In2GaAlO6 (P-6m2), +2.4% biaxial strain in the (0001) plane
functional: HSE06 hybrid DFT
calculated band gap: 3.3 eV

BiPbO₂F (P2₁/m, no. 11), uniaxially strained by -0.75% along [001]
functional: mBJ
calculated band gap: 3.3 eV

Hf₂S₃Se (Pm, no. 6)
functional: HSE06+D3
calculated band gap: 1.6 eV

AlGa₂InP₄ (P-42m, no. 111), biaxial ε_∥ = -0.5%, (001) plane
functional: DFT-LDA
calculated band gap: 1.3 eV

BeZnS2 (Cm)
functional: HSE06 hybrid DFT
calculated band gap: 4.1 eV

RuAl2 (I4/mmm), -2.25% uniaxial strain along [110]
functional: PBEsol+DMFT
calculated band gap: 0.0 eV
experimental value: unstrained RuAl2 (Fddd): band gap 0.3 eV (polycrystal, 95% dense, Arrhenius fit of resistivity above 500 K)

InIrCa₂N (P4/mmm, no. 123)
functional: HSE06 hybrid DFT
calculated band gap: 0.0 eV

Ga₂SSe₂ (Imm2, no. 44)
functional: r2SCAN meta-GGA
calculated band gap: 1.8 eV

HfGe (P6₃/mmc, no. 194), starting from the wurtzite structure
functional: HSE06 hybrid DFT
calculated band gap: 0.0 eV
experimental value: HfGe (Pnma): band gap 0 eV (metallic, no gap)

GaPt₃ (Pm-3m, no. 221), lattice parameters set to Pt₃Sn values
functional: r2SCAN meta-GGA
calculated band gap: 0.0 eV

GaAl₂B₂P₅ (Cm, no. 8), uniaxially strained by +4.5% along [010]
functional: HSE06 hybrid DFT
calculated band gap: 1.4 eV

Bi₄O₂S₂TeSe (Cm, no. 8)
functional: HSE06+D3(BJ)
calculated band gap: 0.9 eV

Sr₂Li₃NaSe₄ (Cm, no. 8)
functional: r2SCAN meta-GGA
calculated band gap: 3.5 eV

AuNa₃O (Pm-3m, no. 221), biaxial ε_∥ = +3%, (001) plane
functional: BEEF-vdW
calculated band gap: 1.0 eV

BaLiSn (P63/mmc)
functional: HSE06 hybrid DFT
calculated band gap: 0.0 eV

HOF (P212121)
functional: r²SCAN+D4
calculated band gap: 4.4 eV

YSH (P-6m2, no. 187), under biaxial strain of +1.6% in the (11-20) plane, other dimensions fixed
functional: DD-r²SCANH
calculated band gap: 2.9 eV

ZnHgSSe (P3m1, no. 156), biaxial ε_∥ = +2%, (0001) plane
functional: HSE06 hybrid DFT
calculated band gap: 0.8 eV

Al₂Co₂Ti (I4/mmm, no. 139)
functional: HSE06 hybrid DFT
remark: doubtful: it relaxed to a cell whose proportions differ from the given one's by over 8%
calculated band gap: 0.0 eV

MgBaCs₂I₂Br₄ (I4/mmm, no. 139)
functional: GGA-PBEsol
calculated band gap: 3.8 eV

Pd₅NiHf₃Mg₃ (Cmm2, no. 35), 4 GPa
functional: r2SCAN meta-GGA
calculated band gap: 0.0 eV

Sn₂Ag₃Au₃ (P-6m2, no. 187), lattice parameters set to Ni₃Ag₃Sn₂ values
functional: WC
calculated band gap: 0.0 eV

Pb6CdSe7 (I4/mmm)
functional: HSE06 hybrid DFT
calculated band gap: 1.0 eV

Ga₂In₂Ba (I4/mmm, no. 139), under biaxial strain of +3.6% in the (110) plane, other dimensions fixed
functional: HSE06 hybrid DFT
calculated band gap: 0.0 eV

AlYTe₃ (P2₁/m, no. 11)
functional: SCAN
calculated band gap: 1.2 eV

ZnCd₄STe₄ (R3m, no. 160)
functional: HSE06 hybrid DFT
calculated band gap: 1.1 eV

TaWGeSi3 (P4mm)
functional: HSEsol
calculated band gap: 0.0 eV

BeK₂GeTe₄ (I-4, no. 82), under biaxial strain of +3% in the (001) plane, other dimensions fixed
functional: r2SCAN meta-GGA
calculated band gap: 1.2 eV

Cu₃Sc (Fm-3m, no. 225)
functional: r²SCAN+SOC
calculated band gap: 0.0 eV

CsNaMg2Sb2 (P4mm)
functional: DD-RSH-CAM
calculated band gap: 1.6 eV

CaTa2O6 (C2/m)
functional: GW (G0W0@r²SCAN)
calculated band gap: 6.4 eV
experimental value: CaTa2O6 (phase not stated): band gap 4.0 eV

Ga₄PAsSb₂ (Pmm2, no. 25)
functional: MS1
calculated band gap: 0.3 eV